DFT results

rSCAN predicts that SrRhAs [P63/mmc] has an energy of formation of -0.91 eV per atom. PET-MAD-S 1.6 (machine-learned potential) predicts that MgK<sub>2</sub>ZnF<sub>6</sub> [Fm-3m] has an energy of formation of -3.23 eV per atom. rMS-RPBEl predicts that AgAs [P-3m1] has an energy of formation of 0.17 eV per atom. DFT (r2SCAN) gives Hf<sub>4</sub>ZnGeC<sub>2</sub> [P-6m2] an energy of formation of -0.78 eV per atom. hybrid DFT (HSE06) predicts that YPd<sub>6</sub>Al [P4/mmm] (remark: doubtful: it includes the strain energy of another functional's geometry) has an energy of formation of -0.91 eV per atom. PBEsol+D3 gives RbAgH<sub>2</sub>Br<sub>4</sub> [I222] an energy of formation of -0.86 eV per atom. LAK gives AlGa<sub>3</sub>N<sub>2</sub>Sb<sub>2</sub> [P3m1] (remark: doubtful: it includes the strain energy of another functional's geometry) an energy of formation of -0.04 eV per atom. hybrid DFT (HSE06) gives BaZn3Si [R3m] an energy of formation of -0.02 eV per atom. vdW-DF2 predicts that CrGa2O4 [P-3m1] (remark: doubtful: it includes the strain energy of another functional's geometry) has an energy of formation of -1.87 eV per atom. hybrid DFT (HSE06) predicts that CaAgAsO4 [Cmcm] has an energy of formation of -1.74 eV per atom. PET-MAD-S 1.6 (machine-learned potential) predicts that CaScS2 [P4/mmm] has an energy of formation of -2.19 eV per atom. Experimentally, CaZrO3 (Pnma) has a formation enthalpy of -1767 kJ/mol (298 K, Kubaschewski's thermochemical tables). DFT (r2SCAN) predicts that CaZrO<sub>3</sub> [R-3c] has an energy of formation of -3.61 eV per atom.